cubic rubidium tetrahydridoborate (F4̄3m, #216), (001) surface, 10.4 Å thick layer
functional: PBE
VBM depth below vacuum: 6.55 eV

Sb2Te3 (R-3m), sheet, 2 layers
functional: HSE06
VBM depth below vacuum: 4.83 eV

titanium(IV) oxide (TiO₂) (Pnma, #62), (001) surface, 9.1 Å thick layer
functional: WC
VBM depth below vacuum: 6.25 eV
experiment: TiO2 (P42/mnm): ionisation energy = 7.36 eV (single crystal, (001) face, photoelectron spectroscopy)

2H-WS2 (P63/mmc), sheet, 3 layers
functional: r2SCAN+rVV10
VBM depth below vacuum: 5.42 eV
experiment: WS2 (R3m): ionisation energy = 5.74 eV (film, 1 layer)

Sc₂TiSiO₇ (Cm, #8), (010) surface, 4.3 Å thick layer
functional: r²SCAN
VBM depth below vacuum: 5.52 eV

Sc₂Ge₂S₅ (P3̄m1, #164), two-dimensional crystal, 1 ML
functional: LDA
VBM depth below vacuum: 6.01 eV

indium gallium arsenide InGa₂As₃ (Imm2, #44), (010) surface, 6.2 Å thick layer
functional: PBEsol
VBM depth below vacuum: 4.95 eV

SnSeS (Imma, #74), (110) surface, 10.6 Å thick layer
functional: PBE
VBM depth below vacuum: 5.78 eV